How well do first-principles methods describe Ba3P3O10Br (P212121)?

Volume: calculated: r2SCAN 16.88 Å³/atom | measured: 16.78 Å³/atom (293 K, diffraction)